Calculated properties

Calculations on GaAlS2 in P-6m2 with r2SCAN+D3(BJ) yield a volume per atom of 22 A^3/atom.
With r2SCAN meta-GGA, we obtain for WTi₃O₈ in #71 (-1.2% biaxial strain in the (001) plane) a magnetization M of 0.2 μB per atom.
Calculations on Pb₃CdSe₂Te₂ in #166 (+1.5% biaxial strain in the (11-20) plane, other dimensions held) with EV93 yield a calculated VBM–CBM gap of 0.8 eV.
Calculations on Na2TlInBr4 in Imma with HSE06 hybrid DFT yield a me* of 0.51 m_e.
With r2SCAN meta-GGA, we obtain for Ta₄Ir₅Bi₅ in #82 a ΔHf of -0.2 eV per atom.
Calculations on Fe₃Al₂Si in #164 with DFT-LDA yield a density of states N(E) averaged over approximately EF ± 0.2 eV of 0.976 states/eV per atom, a highest spin magnetic moment among all atomic sites of 0.000 Bohr magnetons and an electron spin polarization in an energy window around EF of -42.53 %.
Calculations on ErLuNi₂Ga₄ in #38 with HSE12 yield a density of states N(E) averaged over approximately EF ± 0.2 eV of 0.288 states/eV per atom, an electron spin polarization in an energy window around EF of -8.37 % and a highest spin magnetic moment among all atomic sites of 3.050 Bohr magnetons.
Calculations on Sr₄PdCuZn₂ in #187 with r2SCAN+D3(BJ) yield a density of states N(E) averaged over approximately EF ± 0.2 eV of 0.729 states/eV per atom, an arithmetic mean of the Voigt and Reuss shear moduli of 9.56 GPa, a Young's modulus (Voigt–Reuss–Hill average) of 25.48 GPa, a single-crystal elastic constant C11 of 53.74 GPa, a single-crystal elastic constant C12 of 29.57 GPa and a single-crystal elastic constant C13 of 13.11 GPa.
With r2SCAN meta-GGA, we obtain for HfFeCoSi in #93 a density of states N(E) averaged over approximately EF ± 0.4 eV of 0.427 states/eV per atom, an electron spin polarization in an energy window around EF of 45.28 % and a highest spin magnetic moment among all atomic sites of 0.809 Bohr magnetons.
With r2SCAN meta-GGA, we obtain for NbNi₈ in #139 a magnetization M of 0.3 μB per atom.
With DFT (PBEsol), we obtain for Co₅CuAg₆ in #65 a volume per atom of 14 A^3/atom.
Calculations on TaGe2 in Pnma (+0.5% uniaxial strain along [100]) with DFT (PBEsol) yield a density of states N(E) averaged over approximately EF ± 0.4 eV of 0.464 states/eV per atom, an energy relative to the unstrained structure of 0.216 meV per atom and a longitudinal stress in uniaxial tension (+) or compression (−) of 1.047 GPa.
Calculations on ZnScPdNi in F-43m with DFT (PBEsol) yield a volume per atom of 14 A^3/atom.
With PBEsol+D3(BJ), we obtain for silicon disulfide (SiS₂) in #140 (on the lattice of SiSe2) (remark: doubtful: it relaxed to a cell whose proportions differ from the given one's by over 8%) a hole effective mass (harmonic mean over directions) of 1.565 m_e.
Calculations on Mo₃Au₂ in #139 with r2SCAN meta-GGA yield a volume per atom of 16 A^3/atom.
Calculations on PtAg₃Au₃In₅ in #156 with HSEsol yield a density of states N(E) averaged over approximately EF ± 0.4 eV of 0.322 states/eV per atom.
With HSE06+D3, we obtain for germanium diselenide (GeSe₂) in #14 a calculated direct band gap of 2.716 eV.
With r2SCAN+rVV10, we obtain for C₁₀H₁₄N₄NiO₁₀ in #2 (remark: doubtful) a me* of 6.87 m_e.
Calculations on TaAu₅ in #65 with r2SCAN+D3(BJ)-ATM yield a volume per atom of 17 A^3/atom.
With DD-RSH-CAM, we obtain for HfZrMo₂O₁₀ in #2 a calculated direct band gap of 5.248 eV.
Calculations on MoPt₃ in #221 (+1.5% biaxial strain in the (001) plane, other dimensions held) with AM05 yield a magnetization M of 0.4 μB per atom.
Calculations on HfTiPd2Ge4 in P4mm (on the lattice of HfTiNi2Ge4) with r2SCAN meta-GGA yield a bulk modulus K of 184 GPa.
Calculations on CaRhO6Br in P312 with DFT (PBEsol) (remark: doubtful) yield a relative permittivity εr (electronic contribution, averaged over directions) of 14.44 and a long-wavelength refractive index n∞ averaged over polarisation directions of 3.800.
With SevenNet-0 (machine-learned potential), we obtain for CaPb₂S₃ in #164 an arithmetic mean of the Voigt and Reuss shear moduli of 26.15 GPa, a Young's modulus (Voigt–Reuss–Hill average) of 67.22 GPa, a single-crystal elastic constant C11 of 83.28 GPa, a single-crystal elastic constant C12 of 30.69 GPa, a single-crystal elastic constant C13 of 40.12 GPa and a single-crystal elastic constant C33 of 81.17 GPa.
With evGW0@r2SCAN, we obtain for Sc₂VAsO₈ in #38 (+0.75% biaxial strain in the (001) plane) a calculated direct band gap of 6.387 eV and a median energy of optical excitations of 10.97 eV.
Calculations on SrNbS₃ in #221 with r2SCAN+SOC yield a calculated VBM–CBM gap of 0.0 eV.
With r2SCAN meta-GGA, we obtain for Ba₄La₄Sb₃As in #38 a volume per atom of 37 A^3/atom.
Calculations on BiSb3P4Te4 in P1 with r2SCAN+D3(BJ) yield a ΔHf of 0.1 eV per atom.
Calculations on Mg₂ZnCoF₈ in #2 (+2.25% shear strain between [100] and [001]) with r2SCAN meta-GGA yield a highest spin magnetic moment among all atomic sites of 2.766 Bohr magnetons, an energy relative to the unstrained structure of 1.448 meV per atom and a tangential stress of 1.828 GPa.
With DFT (PBEsol), we obtain for Zr4MoGe3 in I4/mcm a lowest ω_opt(Γ) (< 0 if imaginary) of 92.41 cm⁻¹.
With revTPSS, we obtain for K2NiF4-type Ca2GeO4 in I4/mmm (+0.75% biaxial strain in the (001) plane) a volume per atom of 12 A^3/atom. When unstrained Ca2GeO4 (Pnma) is measured, the volume is 14.46 Å³/atom (295 K, diffraction).
Calculations on Au₃Hg₂In₃Se₈ in #81 with DFT-LDA (remark: doubtful: it includes the strain energy of another functional's geometry) yield a ΔHf of -0.2 eV per atom.